KNa4GeAs3 (Pnma): theory against experiment

Volume. Calculations give 25.77 Å³/atom with r²SCAN+rVV10. In the lab it is 26.69 Å³/atom (diffraction).